Computed values

compound	space group	case	functional	remark	formation energy [eV per atom]	measured
BeSe2	Pa-3	-	MS2	doubtful: it includes the strain energy of another functional's geometry	-0.37	-
Ca2SiSe4	Cmmm, no. 65	-	mBEEF	-	-1.26	-
ordered CaHf0.5Zr1.5Ir2	C222, no. 21	-	LDA	-	-0.68	-
Pd2CuIn	I4/mmm, no. 139	-	vdW-DF3-opt1	doubtful: it includes the strain energy of another functional's geometry	-0.41	-
La6GaSb2	P-62m, no. 189	-	r²SCAN	-	-0.85	-
Pb8SeSTe6	P-1	-	GGA-PBEsol	-	-0.40	-
ordered Ba0.5Sr0.5	Fd-3m, no. 227	-	HSE	doubtful: it includes the strain energy of another functional's geometry	0.02	-
La3Ni2Ge2	Immm	-	r²SCAN+rVV10	-	-0.69	-
RbAg3Br6	P1, no. 1	-	GGA-PBEsol	-	-0.67	-
Ru2Co3Ni2	Cm	-	GGA-PBEsol	-	0.12	-
Ta3WMo2	P4/mmm, no. 123	-	SOGGA	doubtful: it includes the strain energy of another functional's geometry	-0.15	-
Cd6Te3S2Se	Cm, no. 8	-	r²SCAN	-	-0.65	-
Sc6Pd4CuAg	I4/mmm, no. 139	-	PET-MAD-S 1.6 (machine-learned potential)	-	-0.70	-
TiTaMo4	Cmmm	-	r²SCAN+SOC	doubtful: it includes the strain energy of another functional's geometry	-0.18	-
Ta4Nb2V	P21/m, no. 11	-	GGA-PBEsol	-	0.03	-
ordered MoSe1.8Te0.2	Cm, no. 8	2D form, number of layers: 1	LDA	doubtful: it includes the strain energy of another functional's geometry	-0.57	-
RhPt	R-3m, no. 166	-	HSE	doubtful: it includes the strain energy of another functional's geometry	-0.01	-
SrNi2Sb2	P4/nmm, no. 129	-	r²SCAN	-	-0.57	-
RhNi3Al4	P4/mmm, no. 123	-	PET-OMat-S (machine-learned potential)	-	-0.75	-
Y2Cu2O5	C2/m, no. 12	-	LDA	doubtful: it includes the strain energy of another functional's geometry	-2.54	Y2Cu2O5 (Pna21): formation enthalpy -2.545 eV/atom (powder, 298.15 K)
Zr4RhGa	I422	-	r²SCAN	-	-0.56	-
FeNi6	Immm, no. 71	-	MS-PBEl	doubtful: it includes the strain energy of another functional's geometry	-0.04	-
CoSe2	Fd-3m	-	r²SCAN	doubtful: it includes the strain energy of another functional's geometry	-0.27	CoSe2 (Pa-3): formation enthalpy -105.5 kJ/mol (298.15 K, selected mean of calorimetric and electrochemical cell values)
VCo2Ni3	Cm, no. 8	-	r²SCAN	doubtful	-0.07	-
Ga3PAs2	C2221, no. 20	-	r²SCAN+SOC	doubtful: it includes the strain energy of another functional's geometry	-0.48	-
CaAl3Ge	P1, no. 1	-	HSE	doubtful	-0.24	-
ZrTeS4	C2/m	-	MS-B86bl	doubtful: it includes the strain energy of another functional's geometry	-0.69	-
Sc6MnZnN2	R32, no. 155	-	HSE	doubtful: it includes the strain energy of another functional's geometry	-0.94	-
Ba4Ga	I4/m	-	PET-MAD-S 1.6 (machine-learned potential)	-	-0.19	-
Sc6FeSe2	P-62m, no. 189	-	PET-OMat-S (machine-learned potential)	-	-0.74	-
BaLaNiO4	Cmcm, no. 63	-	r²SCAN	-	-2.60	-
Ti3Ge	Cmcm	-	r²SCAN+D3(BJ)-ATM	-	-0.49	-